Computed values

rMS-RPBEl predicts that tetragonal Y5Pd4In [P4/mmm] (remark: doubtful: it includes the strain energy of another functional's geometry) has a ΔHf of -0.8 eV/atom.

GGA-PBEsol gives rhombohedral CoCuSn6 [R-3] a lowest optical phonon frequency at Γ (imaginary shown as negative) of 33.65 1/cm.

r2SCAN meta-GGA predicts that a N_i[0] center in tetragonal LaY2Pd9 [P4/mmm] (supercell size: 24 atoms) has a density of states within about 0.4 eV of the Fermi energy of 0.232 states/eV per atom.

rev-vdW-DF2 gives rhombohedral Ti3TaNb3C7 [R3m] a density of states within about 0.4 eV of the Fermi energy of 0.312 states/eV per atom.

SG4 gives the (111) surface of La6NiSn2 [Fm-3m] (5.9 Å film) (remark: doubtful: it includes the strain energy of another functional's geometry) a specific surface energy of 0.7 J m-2.

TM gives the tetragonal MgSc2Pt2 (1 0 0) surface [P4/mbm] (7.5 Å slab) a specific surface energy of 1.8 J m-2.

vdW-DF2 gives SiSbTe3 [R-3] a harmonic average of the effective mass of holes over crystal directions of 0.627 mₑ.

v2-sregTM predicts that Ti2Mo6Al [C2/m] has a density of states within about 0.2 eV of the Fermi energy of 0.802 states/eV per atom.

rSCAN predicts that C substituting for O (4-fold site) in post-perovskite MgGeO3 [Cmcm] (1 in 30) has a calculated maximum bandgap in the neighbourhood of the Fermi energy of 1.409 eV and a calculated E_LUMO − E_HOMO of 1.409 eV. In experiments on undoped MgGeO3 (Pbca), the optical gap is 5.68 eV (polycrystal, 295 K, diffuse reflectance).

HSE06 hybrid DFT predicts that a Pt_Ta[0] center in tetragonal Ta2RuPt [I4/mmm] (32-site supercell, all Δμ = 0 relative to the elemental phases) (remark: doubtful: it includes the strain energy of another functional's geometry) has a defect formation enthalpy ΔHf of -0.7 eV.

r2SCAN meta-GGA predicts that a F_S center (site 2 of 6) in rhombohedral Hg2Zn5S6Te [R3m] (1 of 18 replaced) has an energy of substitution of -1.0 eV.

GGA-PBEsol predicts that SrGe2 [Pnma] has a lattice parameter a of 8.697 Å, a cell parameter along the b axis of 6.447 Å and a lattice constant c of 11.04 Å. Experimentally, it has a = 8.74, c = 11.24 Å (on the paper's own axes).